Computed values

According to PBE, CuScF6 (P21/c, monoclinic) has a theoretical least direct gap of 0.67 eV.

According to r²SCAN, Na3VO4·3H2O (R3, rhombohedral) has a formation energy of -1.68 eV per atom.

Measurements on CeRh3 (Pm-3m) find a volume of 16.28 Å³/atom (diffraction). According to PBE, CeRh3 (Pm-3m, cubic) has a volume of 16.7 Å³ per atom.

At the GW (G0W0@r2SCAN) level, ZnSi2S5 (C222, orthorhombic) shows a theoretical band gap of 4.29 eV.

According to GW (G0W0@HSE06), LaCoH6 (R-3m, rhombohedral) has a theoretical band gap of 3.34 eV.

At the r²SCAN level, LaCd3Bi3 (R3m, rhombohedral) shows a magnetic moment of 0.00 μB per atom.

According to r2SCAN+rVV10, Rb2MgCrCl6 (Cmmm, orthorhombic) has a volume of 24.6 Å³ per atom.

At the PBE level, BeB2CN4 (I-4, tetragonal) shows a volume of 6.0 Å³ per atom.

According to r²SCAN, Sr2MnSbO6 (I4/m, tetragonal) has a volume of 12.4 Å³ per atom.

According to r2SCAN0, KLiSiF6 (P63mc, hexagonal) has a theoretical band gap of 11.59 eV.

At the PBE level, antiperovskite Fe3PdN shows a largest atomic moment of 2.42 μB, a magnetisation of 1.68 T, a size of the spin polarisation at Fermi level of 68 % and a lead of parallel spins over the best other order of 98 meV per magnetic atom.

At the r2SCAN+U level, Cs3NiO2(O2)2 (C2, monoclinic) shows a formation energy of -1.08 eV per atom.

According to HSE06, copper magnesium tin sulfide (Cu2MgSnS4) (P-42m, tetragonal) has a formation energy of -0.73 eV per atom.

At the an optimally tuned hybrid level, ScAl(OH)6 (R-3, rhombohedral) shows a theoretical band gap of 9.16 eV.

At the PBE level, Pb2I3Cl (R3, rhombohedral) shows a volume of 63.7 Å³ per atom.

According to r²SCAN, LiPtRhF6 (P-31c, trigonal) has a largest atomic moment of 1.30 μB, a magnetisation of 0.00 T and a lead of parallel spins over the best other order of -23 meV per magnetic atom.

According to r²SCAN, CaCrO3 (Pnma, orthorhombic) has a formation energy of -2.68 eV per atom.

At the r²SCAN level, Co8Pt (I4/mmm) shows a volume of 11.4 Å³ per atom.

In the lab, MoTe2 (P21/m) shows a formation enthalpy of -84 kJ/mol, or -0.2902 eV/atom (powder, 298.15 K, quoted from O'Hare and Hope). According to r2SCAN+D4, 1T'-molybdenum ditelluride has a formation energy of -0.30 eV per atom.

According to r²SCAN, ScHfW6N2 (P4mm, tetragonal) has a shear modulus of 133 GPa and a Young's modulus of 344 GPa.

According to r2SCAN+rVV10, lanthanum copper oxytelluride (LaCuOTe) (P4/nmm, tetragonal) has a volume of 20.1 Å³ per atom.

At the r²SCAN level, Li3BeF5 (Pmn21, orthorhombic) shows a magnetic moment of 0.00 μB per atom.

In experiments on HgCr2S4 (Fd-3m), the ordered moment is 2.7 μB (for Cr, give or take 0.1, at 1.5 K, by neutron diffraction, on a powder) and the saturation moment per atom is 0.8571 μB (2 K, SQUID magnetometry). According to r2SCAN+rVV10, spinel mercury chromium sulfide has a largest atomic moment of 2.78 μB, a magnetisation of 0.52 T and a lead of parallel spins over the best other order of 15 meV per magnetic atom.

According to r2SCAN+rVV10, Si(BO3)Cl (P-1, triclinic) (remark: without LO-TO splitting) has a highest zone-center phonon of 1323 cm⁻¹.